DFT results

With GGA-PBEsol, we obtain for a sheet of ZrSSe a lattice constant a of 3.687 angstrom, an average nearest-neighbor distance of 2.590 angstrom, a distance between the outermost atomic planes of 3.026 angstrom, a shortest Zr–neighbor distance in the first coordination shell of 2.543 angstrom and a longest Zr–neighbour distance in the first coordination sphere of 2.684 angstrom.
Calculations on ZnCdSeTe (space group Pmm2) with PBE+D3(BJ) yield a Voigt–Reuss–Hill shear modulus of 12.25 GPa and a Young's modulus E in the Hill approximation of 32.01 GPa.
With PBE+rVV10L, we obtain for Sc3HfIr8 (space group R3m) (remark: doubtful: it includes the strain energy of another functional's geometry) a ΔHf of -0.7 eV atom⁻¹.
With LDA, we obtain for a two-dimensional (2D) nanosheet of Ga2TeSe (+2% uniaxial strain in its plane, at right angles to a shortest lattice vector, other dimensions held) (remark: doubtful) an electron affinity of 4.7 eV.
Calculations on Ni2GeSi (space group P2_1) with PET-OMat-S (machine-learned potential) yield a Voigt–Reuss–Hill shear modulus of 32.65 GPa, a Young's modulus E in the Hill approximation of 91.07 GPa, an isotropic Poisson ratio (VRH) of 0.395, a polycrystalline longitudinal sound velocity of 5.053 km s⁻¹, an isotropic aggregate VS of 2.109 km s⁻¹ and a ΘD (elastic) of 307.4 K.
Experimentally, unstrained CuLa2O4 (Cmce) has a volume of 13.63 Å³/atom (diffraction). Calculations on T′-phase CuLa2O4 (+1.2% uniaxial strain along [110]) with PET-OMat-S (machine-learned potential) yield a V/N of 15 Å³ per atom.
With r²SCAN, we obtain for CoRhRuTa (space group Pmmm) (-1.5% uniaxial strain along [010]) a DOS within ~0.2 eV of EF of 0.780 states/eV per atom and an avg. Fermi velocity vF of 4.193 10⁵ m/s.
With r²SCAN, we obtain for PbAl2TiO6 (space group P-3m1) a DOS within ~0.2 eV of EF of 0.380 states/eV per atom and a largest atomic spin magnetic moment of 0.000 μB.
With GGA-PBE, we obtain for InAu2Sb (space group P2_1/m) a V/N of 23 Å³ per atom.
With GGA-PBE, we obtain for AlCoCu2 (space group P-3m1) (+1.5% uniaxial strain along [0001], other dimensions held) an average nearest-neighbor distance of 2.598 angstrom, a shortest Co–neighbor distance in the first coordination shell of 2.587 angstrom and a longest Co–neighbour distance in the first coordination sphere of 2.630 angstrom.
Calculations on NiCoC4 (space group R-3m) with GGA-PBEsol yield a DOS within ~0.2 eV of EF of 0.541 states/eV per atom.
As measured, BaS (Fm-3m) has a volume of 32.58 Å³/atom (diffraction). Calculations on BaS (space group F-43m) with PET-MAD-S 1.6+D3(BJ) (machine-learned potential) yield a V/N of 42 Å³ per atom.
With r²SCAN, we obtain for TaCu3As2I2 (space group Imm2) (remark: doubtful: it includes the strain energy of another functional's geometry) an energy relative to the Cmm2 ordering of 214.7 meV/atom.
Calculations on NbTaTiC3 (space group I4mm) (-0.8% biaxial strain in the (001) plane) with LDA yield a DOS within ~0.2 eV of EF of 0.321 states/eV per atom, an E_strained − E_unstrained of 3.544 meV/atom and a mean in-plane stress (negative in compression) of -6.735 GPa.
Calculations on SnGe3Te4 (space group Cm) (-1.5% biaxial strain in the (001) plane, other dimensions held) with r²SCAN yield a theoretical Eg of 0.4 eV.
Calculations on Be2Si (space group Fm-3m) (+1% biaxial strain in the (001) plane) with PW91 yield a theoretical Eg of 0.0 eV.